formula	space group	case	method	volume [Å³/atom]	expt.
Ge1 S8 Sn3	P1, #1	-	r²SCAN	27.3	-
Ag3 Cu2 La1	P6/mmm, #191	-	r²SCAN	19.0	-
rock-salt CaO	Fm-3m	+1% biaxial strain in the (110) plane	GGA-PBEsol	13.8	unstrained CaO (Fm-3m): volume = 13.92 Å³/atom (298 K, diffraction)
Sc1 Ta3 Zr2	P-62m, #189	-	GGA-PBEsol	19.8	-
TaMoSe2Te2	P3m1	-	BEEF-vdW	25.4	-
MnNiSi4	P4/mmm	-	GGA-PBEsol	12.7	-
Sc4BiAs2Te	Cmmm	-	PET-MAD-S 1.6 (machine-learned potential)	23.4	-
Au3 Cu5	Cmmm, #65	+2.4% biaxial strain in the (001) plane	HSE	14.4	-
Ag4 Rh1	I4/m, #87	-1.2% uniaxial strain along [001]	r²SCAN	16.4	-
Sn3Si6C	Imm2	at 1 GPa	r²SCAN	21.5	-
Nb1 O6 Pb2 Zr1	R3m, #160	-	r²SCAN+rVV10	13.9	-
Cs3 Nb1 O2 S2	Imm2, #44	-	r²SCAN	35.5	-
Ga3 P1 Sb2	P3m1, #156	at 2 GPa	SevenNet-l3i5 (machine-learned potential)	25.1	-
MgPb3Sn2Te6	C2/m	at 4 GPa	r²SCAN	30.2	-
MoP	P63/mmc	-	HISS	13.9	MoP (P-6m2): volume = 14.35 Å³/atom (diffraction)
TiSnS2Se2	P-3m1	-	rev-vdW-DF2	22.9	-
Cd5 Ni4 Pd2 Zn1	I4/mmm, #139	-	r²SCAN	14.9	-
Mg1 S4 W1	P2/c, #13	-1.5% biaxial strain in the (100) plane	BLYP	21.6	-
Al1 B1 N2	Pmn2_1, #31	at 16 GPa	PET-OMat-S (machine-learned potential)	7.7	-
Ge4 Nb1 V1	C2/m, #12	-	optB88-vdW	16.1	-
Bi2 O7 Te2	C2/m, #12	-	HSE	17.6	-
Ba2 S1 Se1	R3m, #160	-	r²SCAN	34.8	-
Pb5 Se3 Te2	Immm, #71	at 4 GPa	GFN1-xTB (tight binding)	26.5	-
Br1 Cl3 Cs2 F2 Se1	Fmm2, #42	-	LDA	26.1	-
Ca1 La1 Li1 S3	C2/m, #12	-	GGA-PBEsol	22.4	-
K1 La1 Li2 P2	P-3m1, #164	-	PET-OMat-S+D3(BJ) (machine-learned potential)	21.8	-
Ga2 S2 Te1	I4_1md, #109	-	HSE	26.2	-
BaB2PbO6	R-3	+2% biaxial strain in the (10-10) plane	GGA-PBEsol	13.9	-
Al3 Au1 Ge2 Y3	P-62m, #189	-	GGA-PBEsol	19.8	-
VSi	P213	-	r²SCAN	13.1	-
NiAs-type magnesium telluride	P6_3/mmc, #194	+1% biaxial strain in the (0001) plane	r²SCAN	26.7	unstrained MgTe (P63mc): volume = 32.42 Å³/atom (diffraction)
As6 Ga5 In1	P31m, #157	-	SCAN+rVV10	23.4	-